Simulation summary

Crystal  Symmetry  Theory  Result  expt.
cubic Zr2RhZn  #225  DFT-r2SCAN  atomic volume 18 Å³/atom  -
orthorhombic RbNa2As  #59  HSEsol  atomic volume 31 Å³/atom  -
hexagonal SrPt3Al2  #191  r2SCAN, at 300 K with vibrations  r2SCAN volume at 300 K including vibrational effects 18.43 Å³/atom  volume 18.02 Å³/atom (293 K, diffraction)
monoclinic Mn2O(OH)Br2  #6  r2SCAN+rVV10  net magnetization 0.0 μB/atom  -